Calculated properties

InMnVF6 (space group P312) (-1.2% uniaxial strain along [11-20]) was studied in rMS-RPBEl, where its theoretical E_gap equals 1.00 eV. Y3ScGeBiSe2 (space group Pm, No. 6) was studied in HSE06, where its theoretical E_gap equals 0.00 eV. In experiments on MnPd (P4/mmm) at ambient pressure, a = 2.877, c = 3.585 Å (diffraction). Within PBEsol, MnPd (space group P4/mmm, No. 123) (at p = 6 GPa) (remark: not the ground state; doubtful) is found to have a lattice constant c of 3.402 Å and a longest Mn–X distance (X = first-shell neighbor) of 2.861 Å. Au2CdZn (space group I4/mmm, No. 139) was studied in r2SCAN, where its ΔHf equals -0.17 eV atom⁻¹.